[r2SCAN+rVV10] tetragonal CsSrSb (P4/nmm): ΔHf = -1.0 eV atom⁻¹
[r2SCAN] Li6Nb2O7 (P-1): G = 67 GPa, Young's modulus (Y) = 165 GPa
[G0W0 with spin-orbit coupling] monoclinic PbAs₂O₆ (C2/c): calculated energy gap = 5.2 eV
[r2SCAN+rVV10] tetragonal NaTlF₄ (P4/mmm): crystallographic density Dx = 6.61 g/cm³, E_hull (compound itself excluded from the hull) = -16 meV atom⁻¹, cohesive energy Ec = 3.59 eV atom⁻¹
[r2SCAN+rVV10] triclinic C₆H₁₂P₆O₂N₈Cl₆ (P1̄): magnetic moment = 0.0 Bohr magnetons per atom
[r2SCAN+rVV10] tetragonal MgBe₃Te₄ (P4̄m2): incompressibility = 54 GPa
[HSE06] tetragonal SrIr₄In₂Ge₄ (I4̄2m): calculated Eg (direct) = 0.96 eV, calculated band gap in the presence of spin-orbit coupling = 0.42 eV, crystallographic density Dx = 10.89 g/cm³, E_hull (compound itself excluded from the hull) = -50 meV atom⁻¹ [experiment: band gap = 0.25 eV (optical)]
[r2SCAN+rVV10] Pt9Te7 (R3m): ΔHf = -0.2 eV atom⁻¹
[r2SCAN] tetragonal BaIr₂Si₂ (I4/mmm): crystallographic density Dx = 9.36 g/cm³, cohesive energy Ec = 6.03 eV atom⁻¹, electronic density of states at the Fermi level N(EF) = 0.204 per eV per atom
[r2SCAN] inverse spinel MgAl₂O₄ (P4₁22): crystallographic density Dx = 3.64 g/cm³, E_hull (compound itself excluded from the hull) = 20 meV atom⁻¹, cohesive energy Ec = 6.13 eV atom⁻¹ [experiment: MgAl2O4 (Fd-3m): cohesive energy = 6.101 eV per atom; MgAl2O4 (spinel, Fd-3m): density = 3.6 g/cm³ (296 K)]
[r2SCAN] monoclinic Mg₁₁V₁₀O₂₁ (C2/m): crystallographic density Dx = 4.58 g/cm³, E_hull (compound itself excluded from the hull) = 30 meV atom⁻¹, cohesive energy Ec = 5.59 eV atom⁻¹
[r2SCAN+rVV10] W3TeS5 (P-62m): V/N = 20 Å^3/atom
[r2SCAN] orthorhombic VNiB(111) surface (Cmcm), nonmagnetic calculation: specific surface energy = 2.8 J/m^2
[PBEsol] orthorhombic AcZrO₂N (Pnma): incompressibility = 178 GPa
[r2SCAN] trigonal HfFe₂Co₃ (P3̄m1): ΔHf = -0.2 eV atom⁻¹
[HSE06] trigonal Ac₂MgSiN₄ (P3₁21): calculated energy gap = 3.1 eV